Simulation summary

According to HSE, Ta2Ir5RuGe4 [I4/mmm] (+2.4% biaxial strain in the (001) plane) has a calculated band gap of 0.00 eV.
At the GGA-PBEsol level, tetragonal HfGeO4 [I-4m2] (at the lattice parameters of TiGeO4) shows a calculated band gap of 3.84 eV.
According to mBEEF, trigonal W2TiMoTe8 [P3m1] (remark: doubtful: so small a gap may close between the k-points) has a calculated band gap of 0.03 eV.
At the HSE level, hexagonal Pm2O3 (remark: 4f levels left out) shows a calculated band gap of 5.34 eV.
At the HSE level, hexagonal ZrCu2Sn [P6_3/mmc] shows a calculated band gap of 0.00 eV.
According to BLYP, monoclinic MgGeTl2In2O8 [Cm] has a calculated band gap of 0.70 eV.
At the DFT-LDA level, monoclinic Hf3ZrO2 [C2/m] shows a calculated band gap of 0.00 eV.
According to TPSS, rhombohedral BiVCl6 [R-3] has a calculated band gap of 0.00 eV.
According to vdW-DF-cx, hexagonal SbF3 [P6_3] (at a pressure of 4 GPa) has a calculated band gap of 4.20 eV. In experiments on SbF3 (Ama2) at ambient pressure, the optical gap is 4.3 eV (UV-vis-NIR absorption edge).
According to MS2, tetragonal TiFe3Al2 [P4/mmm] (-2.4% (001) biaxial strain) has a calculated band gap of 0.00 eV.
According to HSE, W2RuPt9 [P4/mmm] has a calculated band gap of 0.00 eV.
At the HSE level, orthorhombic Mo2WPt6Cu3 [Cmmm] (-1% (001) biaxial strain) shows a calculated band gap of 0.00 eV.
According to r²SCAN, tetragonal ZrNb2Mn [P4/mmm] (+3% uniaxial strain parallel to [110]) has a calculated band gap of 0.00 eV.
According to BLYP, trigonal TlIrCrO6 [P312] (remark: doubtful) has a calculated band gap of 0.00 eV.
According to AM05, monoclinic Zn2SSe [Cm] (Cm ordering, 61% unlike pairs) has a calculated band gap of 1.53 eV.
According to HSE06@PBE, trigonal LaLuO3 [P3m1] (+0.75% uniaxial strain parallel to [11-20]) has a calculated band gap of 6.02 eV. In experiments on unstrained LaLuO3 (perovskite, Pnma), the optical gap is 5.6 eV.